DFT results

alpha-GeSe [Pnma]
functional: LDA
calculated widest DOS gap near the Fermi level EF: 0.764 eV
calculated energy separation between the highest filled and lowest empty states: 0.764 eV
measured: band gap = 1.16 eV (orthorhombic)

tetragonal Hf₂SnSiO₈ [I-4m2], tantalum incorporated on the hafnium sublattice (Ta_Hf) (4-fold site), 1 in 4
functional: GGA-PBE
calculated widest DOS gap near the Fermi level EF: 3.261 eV
calculated energy separation between the highest filled and lowest empty states: 0.000 eV

trigonal Zn₃SSeTe [P3m1], neutral vacancy on the zinc sublattice (V_Zn) (next to 4 Te), 36-atom cell
functional: GGA-PBE
calculated widest DOS gap near the Fermi level EF: 0.285 eV
calculated energy separation between the highest filled and lowest empty states: 0.000 eV

orthorhombic SrHfO₃ [Pnma]
functional: HSE06
calculated widest DOS gap near the Fermi level EF: 5.853 eV
calculated energy separation between the highest filled and lowest empty states: 5.853 eV
measured: SrHfO3 (Pnma): band gap = 6.1 eV (film, spectroscopic ellipsometry)

Cd2SeS [P-4m2], As substituting for Se (site 2 of 2), 1 in 6
functional: GGA-PBEsol
calculated widest DOS gap near the Fermi level EF: 0.337 eV
calculated energy separation between the highest filled and lowest empty states: 0.000 eV

GaAl5As4Sb2 [P1], Si substituting for Al (site 3 of 5), 1 in 10
functional: HSE06
calculated widest DOS gap near the Fermi level EF: 0.635 eV
calculated energy separation between the highest filled and lowest empty states: 0.000 eV

trigonal gallium arsenide GaAs [P3m1]
functional: PBE0@PBE
calculated widest DOS gap near the Fermi level EF: 1.850 eV
calculated energy separation between the highest filled and lowest empty states: 1.850 eV
measured: GaAs (phase not stated): band gap = 1.42 eV (crystalline material)

monoclinic GeSi₅ [P2/m]
functional: optB86b-vdW
calculated widest DOS gap near the Fermi level EF: 0.584 eV
calculated energy separation between the highest filled and lowest empty states: 0.584 eV

4H-SiC, boron incorporated on the carbon sublattice (B_C) (site 2 of 2), 1 in 16
functional: LDA
calculated widest DOS gap near the Fermi level EF: 1.561 eV
calculated energy separation between the highest filled and lowest empty states: 0.000 eV
measured: undoped SiC (4H, P63mc): band gap = 3.2 eV (indirect)

orthorhombic barium thorium bromide BaThBr₆ [Pmma]
functional: PBE0
calculated widest DOS gap near the Fermi level EF: 4.722 eV
calculated energy separation between the highest filled and lowest empty states: 4.722 eV

rhombohedral Mg₂GeHfO₆ [R3], neutral vacancy on the germanium sublattice (V_Ge), 40-atom cell
functional: GGA-PBEsol
calculated widest DOS gap near the Fermi level EF: 3.635 eV
calculated energy separation between the highest filled and lowest empty states: 0.000 eV

ScGe2SbTe5 [P3m1]
functional: rVV10
calculated widest DOS gap near the Fermi level EF: 0.412 eV
calculated energy separation between the highest filled and lowest empty states: 0.412 eV

rhombohedral CdZnSnGeO₆ [R3], neutral tin self-interstitial (Snᵢ), 40-atom cell
functional: PBE0@PBE
calculated widest DOS gap near the Fermi level EF: 2.385 eV
calculated energy separation between the highest filled and lowest empty states: 2.385 eV

orthorhombic Mg₂CdSe₂S [Cmc2₁], arsenic incorporated on the selenium sublattice (As_Se), 25% As
functional: r²SCAN
calculated widest DOS gap near the Fermi level EF: 1.408 eV
calculated energy separation between the highest filled and lowest empty states: 0.609 eV

trigonal gallium aluminum nitride GaAlN₂ [P3m1], neutral aluminum antisite on the gallium site (Al_Ga), 36-atom cell
functional: PBE0@PBE
calculated widest DOS gap near the Fermi level EF: 4.756 eV
calculated energy separation between the highest filled and lowest empty states: 4.756 eV

HgZn4Te5 [I-4], Cd substituting for Hg, 1 in 4
functional: GGA-PBEsol
calculated widest DOS gap near the Fermi level EF: 0.845 eV
calculated energy separation between the highest filled and lowest empty states: 0.845 eV

monoclinic hafnium tin sulfide HfSn₃S₈ [Cm]
functional: r2SCAN+D3(BJ)-ATM
calculated widest DOS gap near the Fermi level EF: 0.612 eV
calculated energy separation between the highest filled and lowest empty states: 0.612 eV

monoclinic Cd₆S₃Se₂Te [Cm]
functional: HSE06
calculated widest DOS gap near the Fermi level EF: 1.439 eV
calculated energy separation between the highest filled and lowest empty states: 1.439 eV

rhombohedral CsKSBr₃I₃ [R3m]
functional: HSE06@PBE
calculated widest DOS gap near the Fermi level EF: 1.505 eV
calculated energy separation between the highest filled and lowest empty states: 1.505 eV

monoclinic hafnium zirconium titanium oxide HfZr₂TiO₈ [P2], nitrogen incorporated on the oxygen sublattice (N_O) (site 2 of 4), 1 in 32
functional: GGA-PBEsol
calculated widest DOS gap near the Fermi level EF: 1.961 eV
calculated energy separation between the highest filled and lowest empty states: 0.626 eV

trigonal Zn₂STe [P3m1], neutral vacancy on the sulfur sublattice (V_S), 36-atom cell
functional: GGA-PBEsol
calculated widest DOS gap near the Fermi level EF: 0.425 eV
calculated energy separation between the highest filled and lowest empty states: 0.425 eV
measured: undoped ZnS0.5Te0.5 (alloy): band gap = 2.36 eV

tetragonal GeSi₅N₈ [I-4], carbon incorporated on the nitrogen sublattice (C_N) (next to 1 Ge and 2 Si), 1 in 16
functional: HSE06@PBE
remark: doubtful
calculated widest DOS gap near the Fermi level EF: 2.271 eV

tetragonal GeSiC₂ [P-4m2], neutral vacancy on the carbon sublattice (V_C), 32-atom cell
functional: GGA-PBE
remark: doubtful: the moment doesn't fit the electron count, so bands are partly filled on this k-mesh
calculated widest DOS gap near the Fermi level EF: 1.080 eV
calculated energy separation between the highest filled and lowest empty states: 0.000 eV

orthorhombic SeO₂ [Pmc2₁], phosphorus incorporated on the oxygen sublattice (P_O) (site 1 of 3), 1 in 16
functional: PBE+D3
calculated widest DOS gap near the Fermi level EF: 0.891 eV
calculated energy separation between the highest filled and lowest empty states: 0.589 eV